{"formula": "Ti9O2N4", "sg": "#165", "case": "(11-26) slab", "xc": "r2SCAN", "surface energy per unit area [J m-2]": 2.30}
{"formula": "delafossite CuGaO2", "sg": "R-3m", "measured": "CuGaO2 (Pna21): band gap 1.47 eV (powder, diffuse reflectance absorption edge)", "xc": "HSE06", "calculated minimum vertical gap between the valence and conduction bands [eV]": 3.88}
{"formula": "chalcopyrite lithium indium telluride", "measured": "band gap 1.46 eV (chalcopyrite), band gap 1.5 eV (tetragonal, direct)", "xc": "HSE06", "calculated minimum vertical gap between the valence and conduction bands [eV]": 2.24, "bandgap calculated with spin–orbit coupling (SOC) [eV]": 1.96}
{"formula": "Sr2Cu2CoO2S2", "sg": "I4/mmm", "xc": "r2SCAN", "D_calc [g/cm^3]": 5.38, "energy relative to competing phases [meV atom⁻¹]": 65, "cohesive energy Ec [eV/atom]": 4.64}
{"formula": "NiPr2Ge3", "sg": "#191", "xc": "r2SCAN", "remark": "4f moments left out", "net magnetic moment μ [μB per atom]": 0.00}
{"formula": "PX-phase lead titanate", "xc": "HSE06", "calculated minimum vertical gap between the valence and conduction bands [eV]": 3.51}
{"formula": "Sc2Ba2O5", "sg": "#46", "xc": "a fit to the RPA's screening (on r2SCAN's bands)", "screening wavenumber [Å⁻¹]": 1.37}
{"formula": "Ta3YO9", "sg": "#11", "xc": "LDA", "formation enthalpy [eV/atom]": -3.38}
{"formula": "HfNi2Sb", "sg": "#194", "xc": "PBEsol", "net magnetic moment μ [μB per atom]": 0.00}
{"formula": "Hf3C2N", "sg": "P-3m1", "case": "interstitial Cu", "xc": "r2SCAN", "binding energy of a single interstitial Cu atom [eV]": -6.00, "relaxation volume Ω_rel of an interstitial copper atom [Å^3]": 15.3, "net cell magnetic moment change ΔM for one added Cu atom [μB]": 0.00}
{"formula": "scandium digermanide", "sg": "#63", "xc": "the RPA on formation and cohesion (on r2SCAN's orbitals)", "ACFDT-RPA formation energy [eV/atom]": -0.53, "RPA cohesive energy [eV/atom]": 4.42}
{"formula": "Co5Fe2Ge", "sg": "#55", "case": "(041) slab", "xc": "r2SCAN", "surface energy per unit area [J m-2]": 1.99}
{"formula": "Ga3Ni2La3", "sg": "#12", "xc": "r2SCAN", "surface energy γ of the lowest-energy face in its most stable termination [J m-2]": 0.71}
{"formula": "TaZrC2", "sg": "#141", "xc": "r2SCAN+rVV10", "bulk modulus [GPa]": 288}
{"formula": "Hf4TiN4", "sg": "I4/m", "case": "neutral N vacancy, N-rich", "xc": "r2SCAN", "formation energy [eV]": 3.80}
{"formula": "ZrCuNaS3", "sg": "#63", "xc": "HSE06", "volume per atom [Å³ per atom]": 19.7}
{"formula": "Mn2CeSi2", "sg": "#139", "xc": "r2SCAN", "formation energy of the most stable exchange antisite pair [eV]": 1.09}
{"formula": "Sn3S", "sg": "#25", "xc": "r2SCAN+rVV10", "formation enthalpy [eV/atom]": -0.16}
{"formula": "Bi5Y6Te", "sg": "#12", "xc": "r2SCAN+rVV10", "volume per atom [Å³ per atom]": 30.8}
{"formula": "magnesium germanium phosphide", "sg": "#122", "xc": "the study of doping limits (r2SCAN+rVV10, against HSE06's band edges)", "n-type Fermi-level limit below EC [eV]": 0.16, "p-type doping limit relative to the valence band maximum [eV]": 0.38}
{"formula": "digallium pentatelluride", "sg": "#12", "xc": "r2SCAN+rVV10", "formation enthalpy [eV/atom]": -0.28}
{"formula": "sodium dichromate", "sg": "#2", "measured": "volume 14.97 Å³/atom (diffraction)", "xc": "r2SCAN", "volume per atom [Å³ per atom]": 13.9}
{"formula": "AlCuSiSe4", "sg": "#82", "xc": "HSE06", "formation enthalpy [eV/atom]": -0.65}
{"formula": "ordered Ba2Ge0.5Si0.5Se4", "sg": "#26", "xc": "HSE06", "calculated minimum vertical gap between the valence and conduction bands [eV]": 2.44}
{"formula": "ordered Ba0.5Sr0.5V2N4", "sg": "#162", "xc": "r2SCAN", "formation enthalpy [eV/atom]": -1.19}
{"formula": "ordered Ga0.25Al0.75N", "sg": "#6", "xc": "r2SCAN+rVV10", "formation enthalpy [eV/atom]": -1.43}
{"formula": "K2GeSe4", "sg": "P21/c", "xc": "r2SCAN+rVV10", "volume per atom [Å³ per atom]": 29.7}
{"formula": "pyrochlore neodymium zirconate", "measured": "density 6.34 g/cm³", "xc": "r2SCAN+rVV10", "D_calc [g/cm^3]": 6.35, "energy relative to competing phases [meV atom⁻¹]": -29}
{"formula": "Tb4Sb3Te", "sg": "#221", "xc": "r2SCAN+rVV10", "D_calc [g/cm^3]": 7.98, "energy relative to competing phases [meV atom⁻¹]": 5, "DOS at EF [per eV per atom]": 0.23}
{"formula": "HfSe2I2", "sg": "#12", "case": "(111) slab", "xc": "r2SCAN", "surface energy per unit area [J m-2]": 0.09}
{"formula": "Ba2Cd(BO3)2", "sg": "C2/m", "xc": "an estimate of Ce³⁺'s light (r2SCAN+U ΔSCF and a learned potential's force constants)", "estimated Ce³⁺ Stokes shift [eV]": 0.40, "estimated spectral width of each of the two luminescence bands of trivalent cerium at 300 K [meV]": 251}
{"formula": "SnCdCu2Te2S2", "sg": "#42", "case": "(001) slab", "xc": "r2SCAN", "surface energy per unit area [J m-2]": 0.29}